ordered Mg$_{0.5}$Zn$_{0.5}$O in R$\bar{3}$m, rhombohedral by PBE0@PBE => calculated band gap 5.20 eV; vs expt.: Mg0.5Zn0.5O (alloy, P63mc): band gap 4.5 eV (film)
Ba$_{3}$Mn$_{2}$O$_{7}$ in Imm2, orthorhombic by DFT-HSE06 => calculated band gap 1.28 eV
PtS$_{2}$ in Pnnm, orthorhombic by DFT (LDA) => calculated band gap 0.00 eV; vs expt.: PtS2 (P-3m1): band gap 0.95 eV (layer-type structure)
Pt5ZnP in P4/mmm, at 5 GPa by DFT-PBEsol => calculated band gap 0.00 eV
LiSeAsS in Cm, monoclinic, +0.5% biaxial strain in the (100) plane by SCAN => calculated band gap 0.71 eV
La$_{2}$V$_{2}$C$_{3}$ in C2/m, monoclinic by vdW-DF => calculated band gap 0.00 eV
Be$_{8}$Ta$_{3}$Ti in Fmmm, orthorhombic by DFT-HSE06 => calculated band gap 0.00 eV
ordered GeS$_{0.5}$Te$_{0.5}$ in Amm2, orthorhombic by DFT-HSE06 => calculated band gap 0.41 eV
MgIn2SiN4 in I-42m by DFT-r2SCAN => calculated band gap 1.71 eV
NbCo$_{2}$ in P6$_{3}$/mmc, hexagonal, -1.6% biaxial strain in the (0001) plane by DFT-HSE06 => calculated band gap 0.00 eV; vs expt.: unstrained NbCo2 (MgCu2 type, Fd-3m): band gap 0 eV (a metal, no gap)
Al7Sb5As2 in R3m, -1% biaxial strain in the (0001) plane by DFT-HSE06 => calculated band gap 1.22 eV
Ca2RuSbO6 in C2/m by MS-PBEl => calculated band gap 0.15 eV
CH$_{4}$ in I$\bar{4}$3m, cubic, at 0.5 GPa by HSE06+D3 => calculated band gap 9.59 eV
Ag4Zn2SnSiO8 in P1, -1.6% biaxial strain in the (100) plane by DFT-HSE06 => calculated band gap 1.68 eV
WCo$_{4}$Rh$_{4}$ in Cm, monoclinic, +2% biaxial strain in the (100) plane by DFT-r2SCAN => calculated band gap 0.00 eV
Mg$_{2}$Al in C2/c, monoclinic by OFR2 => calculated band gap 0.00 eV